Simulation summary

LaZnGa$_3$ [I-4m2] | r2SCAN | heat of formation: -0.6 eV atom⁻¹
NaAlS2 [R-3m] | MACE-MPA-0 (machine-learned potential) | heat of formation: -1.2 eV atom⁻¹
baddeleyite titania | r2SCAN+D3(BJ) (remark: without LO-TO splitting) | highest optical phonon frequency at Γ: 803 cm^-1 [measured: TiO2 (rutile, P42/mnm): highest zone-centre phonon 826 cm⁻¹ (Raman-active B2g mode)]
Be$_2$ZnCdSe$_4$ [Pc] | SCAN | calculated lowest direct bandgap: 2.651 eV
L12 TiPt$_3$ [Pm-3m], keeping the HfPt$_3$ lattice | SevenNet-0 (machine-learned potential) (remark: without LO-TO splitting) | highest optical phonon frequency at Γ: 99 cm^-1
HfRuCoSi [F-43m] | MACE-MPA-0 (machine-learned potential) | lowest q = 0 optical phonon frequency ν$_{opt}$ (minus sign if imaginary): 174.5 cm^-1
Sc$_2$Se [P-3m1] | r2SCAN | cell volume per atom: 23 A^3/atom
HfSi2 [Cmcm], on the lattice of NbSi2 | AM05 | mean density of states in a window of roughly ±0.2 eV centred on E$_F$: 0.182 states/eV per atom
magnesium germanium nitride (MgGeN$_2$) [I-42d] | PBEsol (remark: without LO-TO splitting) | highest optical phonon frequency at Γ: 737 cm^-1
WNi$_4$Cu [F-43m] | TM | cell volume per atom: 11 A^3/atom
SrCuFeB$_2$ [I-4m2] | PBEsol | lowest q = 0 optical phonon frequency ν$_{opt}$ (minus sign if imaginary): 120.8 cm^-1
BaSn$_2$ [P6$_3$/mmc] | r2SCAN+SOC | cell volume per atom: 36 A^3/atom [measured: BaSn2 (P-3m1): volume 34.65 Å³/atom (293 K, diffraction)]
CdO [R3m] | PET-OMAD-S (machine-learned potential) (remark: without LO-TO splitting) | highest optical phonon frequency at Γ: 439 cm^-1 [measured: CdO (rocksalt, Fm-3m): highest zone-centre phonon 262 cm⁻¹ (infrared measurements)]
ScAl$_2$Ga$_2$N$_5$ [R3m] | HSE06 | heat of formation: -1.1 eV atom⁻¹
Sr2Ge4Sb3As [Cm] | r2SCAN | mean nearest-neighbour (NN) distance of germanium for a coordination number of 6: 2.946 Å
thortveitite-type yttrium pyrosilicate | PBEsol | lowest q = 0 optical phonon frequency ν$_{opt}$ (minus sign if imaginary): 110.4 cm^-1 | direction-averaged optical dielectric constant: 3.284 | zero-frequency electronic refractive index (directional average): 1.812 [measured: Y2Si2O7 (phase not stated): refractive index 1.738 (at 589 nm, middle principal value)]